First-principles data

Calculations on BaCdTiSe4 in P2_1/m, No. 11 with DFT-PBEsol yield a mean atomic volume of 28 Å^3/atom. With DFT-PBEsol, we obtain for Ba2ZnSeO6 in Fm-3m (+1.2% uniaxial strain along [001]) a mean atomic volume of 13 Å^3/atom. With SevenNet-0 (machine-learned potential), we obtain for nickel monoaluminide in R-3m, No. 166 a mean atomic volume of 13 Å^3/atom. Experiment gives NiAl (Pm-3m) a volume of 11.96 Å³/atom (diffraction). Calculations on Al7P2As3Sb2 in R3m, No. 160 with DFT (r2SCAN) yield a mean atomic volume of 24 Å^3/atom. With DFT-PBEsol, we obtain for NiCoPd3Al in P-6m2, No. 187 a mean atomic volume of 13 Å^3/atom. Calculations on ZrPt2S2Se4 in P-3m1, No. 164 with r2SCAN+D3(BJ) yield a mean atomic volume of 22 Å^3/atom. Calculations on Co2PtCu8 in C2/m, No. 12 with DFT-PBEsol yield a mean atomic volume of 12 Å^3/atom. Calculations on PbHfS3 in R3m, No. 160 with DFT-PBEsol yield a mean atomic volume of 25 Å^3/atom. Experiment gives PbHfS3 (Pnma) a volume of 23.40 Å³/atom (diffraction). Calculations on Sr2AuAl in R3m with DFT (r2SCAN) yield a mean atomic volume of 36 Å^3/atom. Calculations on LaOs2Zn2C in P4/mmm, No. 123 with OFR2 yield a mean atomic volume of 16 Å^3/atom. Calculations on Ni2B3 in P6_3/mmc, No. 194 with MACE-MPA-0 (machine-learned potential) (remark: doubtful: it relaxed to a cell whose proportions differ from the given one's by over 8%) yield a mean atomic volume of 8 Å^3/atom. With r2SCAN+SOC, we obtain for PtPdAgGa in P4mm a mean atomic volume of 15 Å^3/atom. With MACE-MPA-0 (machine-learned potential), we obtain for Ir3Si2 in P-3m1, No. 164 (-2% isotropic strain within the (0001) plane) a mean atomic volume of 14 Å^3/atom. With HISS, we obtain for Ca8Co in Fm-3m, No. 225 a mean atomic volume of 40 Å^3/atom. With DFT (r2SCAN), we obtain for TlCuO2 in P6_3/mmc, No. 194 (+1.5% isotropic strain within the (0001) plane) a mean atomic volume of 16 Å^3/atom. With r2SCAN+rVV10, we obtain for SrPb2Br6 in R-3m, No. 166 a mean atomic volume of 36 Å^3/atom. Calculations on Hf2N2Se in P6_3/mmc, No. 194 with DFT (r2SCAN) yield a mean atomic volume of 15 Å^3/atom. With DFT (r2SCAN), we obtain for Nb4ReMo in Cmmm, No. 65 a mean atomic volume of 17 Å^3/atom. Calculations on AgAlP2SeS5 in P1, No. 1 with PET-MAD-S 1.6+D3(BJ) (machine-learned potential) yield a mean atomic volume of 21 Å^3/atom. Calculations on MnFePtNi in Pmmm, No. 47 (at p = 3 GPa) with PET-OMat-S (machine-learned potential) yield a mean atomic volume of 12 Å^3/atom. Calculations on ordered Al0.5In0.5B4P3Sb2 in Pm, No. 6 (+1% uniaxial strain parallel to [010]) with DFT (r2SCAN) yield a mean atomic volume of 17 Å^3/atom. With PET-OMat-S (machine-learned potential), we obtain for Ce3Pt4Ge2Si2 in Immm (at 1.5 GPa) a mean atomic volume of 20 Å^3/atom. With DFT-PBEsol, we obtain for Ir2RhS8 in P-1, No. 2 a mean atomic volume of 16 Å^3/atom. Calculations on CaS2C2O6F6 in R-3, No. 148 with rev-vdW-DF2 (remark: doubtful: the pseudopotential, basis or grid may have caused an error) yield a mean atomic volume of 15 Å^3/atom. Calculations on ZrAu2Al in P6_3/mmc, No. 194 (-0.8% isotropic strain within the (0001) plane) with EAM (force field) yield a mean atomic volume of 20 Å^3/atom. Calculations on In3As2Sb in P-3m1, No. 164 with PET-OMat-S (machine-learned potential) yield a mean atomic volume of 25 Å^3/atom. With MACE-MPA-0 (machine-learned potential), we obtain for AuNiSn in P-62m, No. 189 a mean atomic volume of 17 Å^3/atom. With MACE-MPA-0 (machine-learned potential), we obtain for Hf4WN4 in I4/m, No. 87 a mean atomic volume of 12 Å^3/atom. Calculations on cubic titanium disulfide (-2% isotropic strain within the (110) plane) with DFT (LDA) yield a mean atomic volume of 17 Å^3/atom. In the lab, unstrained TiS2 (C2/m) shows a volume of 39.12 Å³/atom (diffraction). Calculations on Hf2B3 in Cmcm with r2SCAN+rVV10 yield a mean atomic volume of 11 Å^3/atom. With DFT (r2SCAN), we obtain for VMoCr2C2 in Pm a mean atomic volume of 11 Å^3/atom. With DFT (r2SCAN), we obtain for Cd3SnHgSe5 in R3m, No. 160 a mean atomic volume of 24 Å^3/atom.